How well do first-principles methods describe α-NaFeO2 (R-3m)?

Formation energy. Calculations give -1.797 eV/atom with r2SCAN+U, -1.852 eV/atom with r2SCANh, -1.76 eV/atom with PBE0, -1.749 eV/atom with HSE, -1.378 eV/atom with GGA-PBE, -1.804 eV/atom with r2SCAN+U+rVV10 and -1.743 eV/atom with r²SCAN. Experiment gives -698 kJ/mol, or -1.81 eV/atom (formation enthalpy, trigonal, 298 K).

Net moment. Calculations give 1.25 μB/atom with PBE0, 0 μB/atom with r2SCAN+U, 1.25 μB/atom with r2SCANh, 0 μB/atom with r²SCAN, 0 μB/atom with GGA-PBE and 0 μB/atom with r2SCAN+U+rVV10. Measurements give 1.25 μB (saturation moment per atom, in a saturating field, pulsed-field magnetization to 25 T).